Calculated properties

| Formula | Space group | Case | Functional | Remark | Result | measured |
|---|---|---|---|---|---|---|
| PCl2Br | P1 | on the lattice of AsCl2Br | DFT (LDA) | without LO-TO splitting | highest-frequency Γ mode without LO–TO splitting 447 cm^-1 | - |
| AgRuLa2C | P4/mmm | - | DFT (r2SCAN) | - | ΔHf -0.3 eV per atom | - |
| Al2GaN2Sb | I-4m2 | - | PET-OMat-S (machine-learned potential) | - | ΔHf -0.3 eV per atom | - |
| Zn2AgMg | I4/mmm | - | WC | - | density of states within about 0.2 eV of the Fermi energy 0.263 states/eV per atom; Fermi velocity averaged over the Fermi surface 10.32 10⁵ m/s | - |
| LaSrPSe | R3m | -0.8% biaxial strain in the (0001) plane | DFT (r2SCAN) | without LO-TO splitting | highest-frequency Γ mode without LO–TO splitting 249 cm^-1 | - |
| MgSbSe2I | C2/m | - | DFT-PBEsol | - | mh* (harmonic average over directions) 0.928 m_0; Hill shear modulus 20.96 GPa; isotropic Young's modulus in the Voigt–Reuss–Hill (VRH) scheme 52.25 GPa; ν_VRH 0.246; longitudinal sound velocity vl (polycrystalline) 3.418 km/s | - |
| Ag6ScY3 | Amm2 | - | DFT (r2SCAN) | - | density of states within about 0.4 eV of the Fermi energy 0.613 states/eV per atom; highest phonon frequency at q = 0 for the cell used in the calculation 185.4 cm^-1; E_mix (ref. Sc2Ag3 and Y2Ag3, both I4/mmm) 9.954 meV/atom | - |
| Ga2NiCuCa | I-4m2 | - | DFT-PBEsol | doubtful | Drude plasma frequency for light polarized along c 5.572 eV; ρ × λ parallel to the c axis 11.69 10⁻¹⁶ Ω m² | - |
| silicon(IV) sulfide (SiS2) | Pna2_1 | - | HISS | - | volume per atom 22 Å³/atom | SiS2 (I-42d): volume 21.34 Å³/atom (diffraction) |
| PtRh2LuB | P4/mmm | - | PBEsol+SOC | - | density of states within about 0.2 eV of the Fermi energy 0.056 states/eV per atom | - |
| Sn4GaZnRh6 | P6/mmm | - | PBEsol+DMFT | - | maximum dynamically screened moment of a d shell in the paramagnetic state 0.091 Bohr magnetons; max. instantaneous d moment 1.169 Bohr magnetons; effective mass enhancement 1.136 | - |
| NbScC2 | R-3m | - | DFT-PBEsol | - | θD from the mean sound velocity 792.3 K | - |